Computed values

Compound	Space group	Method	Volume per atom [A^3/atom]	measured
trigonal Na₈S₃	P3̄m1	DFT-PBEsol	26.2	-
G-lanthanum disilicate	-	DFT-r2SCAN	14.3	La2Si2O7 (P-1): volume 13.17 Å³/atom (diffraction)
ScOBr	Pmmn	rev-vdW-DF2	20.3	volume 20.36 Å³/atom (293 K, diffraction)
rhombohedral KHgBi	R3m	r²SCAN+rVV10	37.6	-
hexagonal Li₃SrAg₂	P6/mmm	DFT-r2SCAN	22.0	-
tetragonal RbIn₃	P4/nmm	r²SCAN+rVV10	32.3	-
cuprostibite (dicopper antimonide)	-	DFT-PBEsol	15.8	volume 16.28 Å³/atom (diffraction)
hexagonal SrO (strontium oxide)	P6₃/mmc	DFT-r2SCAN	16.9	SrO (Fm-3m): volume 17.18 Å³/atom (diffraction)
hexagonal HfZrS₂	P6₃/mmc	DFT-r2SCAN	17.7	-
RbKI3	Cm	r²SCAN+rVV10	46.7	-
Th2AsO5F	P-1	r²SCAN+rVV10	15.7	-
rhombohedral CsLu(CO₃)₂	R3̄m	DFT-HSE06	15.9	-